Calculated properties

| Compound | Space group | System | Method | Calculated band gap [eV] | experiment |
|---|---|---|---|---|---|
| Hg2Ge2B4O11 | P1 | - | DFT (PBE) | 3.62 | - |
| rhombohedral IrTe6F3 | R-3c, No. 167 | - | HSE06 hybrid DFT | 1.95 | - |
| orthorhombic KFeBr3 | Pnma, No. 62 | - | r2SCAN meta-GGA | 1.27 | - |
| triclinic Cs2Ba4I9 | P-1, No. 2 | - | HSE06 hybrid DFT | 0.38 | - |
| triclinic GeB4O7 | P1, No. 1 | - | r2SCAN meta-GGA | 5.00 | - |
| cubic Li6NBr3 | Fm-3m, No. 225 | - | HSE06 hybrid DFT | 3.41 | - |
| RuPtAl2 | Fm-3m | - | r2SCAN meta-GGA | 0.00 | - |
| PNH4 | P41 | - | r²SCAN+D4 | 3.79 | - |
| cubic Ti2VAl | Fm-3m, No. 225 | - | DFT (PBE) | 0.00 | - |
| cubic HgCd3Te4 | P-43m, No. 215 | - | HSEsol | 1.07 | Cd0.75Hg0.25Te (alloy, F-43m): optical gap 1.15 eV (film, electrodeposited as x = 0.72, annealed at 300 C with Hg loss, optical absorption) |
| orthorhombic LuO(OH) | Pnma, No. 62 | - | HSE06 hybrid DFT | 5.58 | - |
| SnTaS2 | P63/mmc | - | r²SCAN+rVV10 | 0.00 | band gap 0 eV (a metal, no gap) |
| tetragonal Mg2GeSiAs4 | I-4, No. 82 | - | HSEsol | 1.79 | - |
| K2PdO3 | C2/m | no spin | DFT (PBE) | 0.54 | - |
| monoclinic GaAl(BO3)2 | P2/c, No. 13 | - | HSE06 hybrid DFT | 7.05 | - |
| tetragonal BiOI | P4/nmm | - | HSE06 hybrid DFT | 2.33 | band gap 1.89 eV |